1. GeSi$_2$O$_6$ (C222, orthorhombic), (001)-plane biaxial strain: -0.5%: GGA-PBEsol computed band gap 4.6 eV
2. HfTi3N4 (P4/mmm), +1% biaxial strain in the (001) plane, other dimensions held: GGA-PBE average distance from each atom to its closest neighbor 2.111 Å, shortest Hf–neighbor distance in the first coordination shell 2.196 Å, longest Hf bond length in the first coordination shell 2.208 Å
3. As$_2$S$_2$Te (I4$_1$md, tetragonal), constrained to the Sb$_2$S$_2$Te lattice: rev-vdW-DF2 computed E$_g$^dir 1.200 eV
4. ZrTaSi2 (P21/m), -1.6% uniaxial strain along [001]: GGA-PBE V/N 16 Å³/atom
5. NiAs-type FeTe, +1% uniaxial deformation along [0001]: LDA (remark: doubtful) energy relative to the unstrained structure 1.018 meV/atom, uniaxial stress (tension positive) 1.450 GPa
6. α-quartz BeF$_2$, (0001)-plane biaxial strain: -0.75%: GGA-PBEsol computed E$_g$^dir 8.557 eV
7. CoFe (Pm-3m): GGA-PBE (remark: doubtful: it includes the strain energy of another functional's geometry) ΔE (vs. Cmmm phase) -50.51 meV/atom
8. Hg$_5$STe$_4$ (R3m, rhombohedral): HSE computed band gap 0.0 eV
9. Fe$_4$Co$_3$Ni (Cmmm, orthorhombic): GGA-PBE enthalpy of formation 0.0 eV atom⁻¹
10. LaIr$_2$ (Fd-3m, cubic): r²SCAN V/N 19 Å³/atom; vs experimental value: volume = 18.92 Å³/atom (diffraction)
11. TaSi$_4$C$_3$Ge$_2$ (R3m, rhombohedral): optB88-vdW electronic DOS in a window of about ±0.2 eV centered on the Fermi energy 0.322 states/eV per atom
12. Mo$_2$S$_3$Se, atomically thin sheet, uniaxially strained by +1.5% along a shortest lattice vector, transverse dimensions unchanged: GGA-PBE CBM effective mass 0.46 m_0
13. La$_2$ScAlO$_6$ (Pm, monoclinic): PET-OMat-S (machine-learned potential) (remark: without LO-TO splitting) maximum zone-center phonon frequency (no LO-TO splitting) 699 cm⁻¹
14. YNb (P-6m2, hexagonal): GGA-PBEsol V/N 22 Å³/atom
15. TaWS$_4$, atomically thin sheet: GGA-PBE (remark: without LO-TO splitting) maximum zone-center phonon frequency (no LO-TO splitting) 388 cm⁻¹
16. Ni3GaBi (P-6m2): MACE-MPA-0 (machine-learned potential) elastic stiffness c44 18.94 GPa, Voigt-Reuss-Hill Poisson ratio ν$_{VRH}$ 0.373, polycrystalline P-wave velocity 4.005 km/s, transverse sound velocity v$_t$ of the polycrystalline aggregate 1.800 km/s, Debye temperature from elastic constants 240.9 K
17. FeCl$_2$ (R-3m, rhombohedral), (0001)-plane biaxial strain: +1.5%: vdW-DF2 V/N 23 Å³/atom; vs experimental value: unstrained FeCl2 (R-3m): volume = 21.91 Å³/atom (diffraction)
18. WGeO$_4$ (I-4m2, tetragonal): RPBE electronic DOS in a window of about ±0.2 eV centered on the Fermi energy 0.106 states/eV per atom
19. hcp Ru (P63/mmc): r²SCAN average band velocity magnitude at E$_F$ 7.134 10⁵ m/s
20. ZrTi$_3$O$_8$ (Cm, monoclinic), +2.4% equibiaxial strain in (100), other strain components zero: r²SCAN+D3(BJ)-ATM energy relative to the unstrained structure 17.59 meV/atom, average in-plane stress (tensile positive) 8.758 GPa
21. Cd6RuPtC2 (P4/mmm): MACE-MPA-0 (machine-learned potential) enthalpy of formation 0.9 eV atom⁻¹
22. K4SnS4 (P-43m), -1.5% biaxial strain in the (001) plane: GGA-PBE V/N 31 Å³/atom
23. PdAu$_2$Cu (P3m1, trigonal), pressurized to 8 GPa: LDA (remark: doubtful) average band velocity magnitude at E$_F$ 7.914 10⁵ m/s
24. ZrGeS3Se (P3m1): PBE+D3(BJ) V/N 21 Å³/atom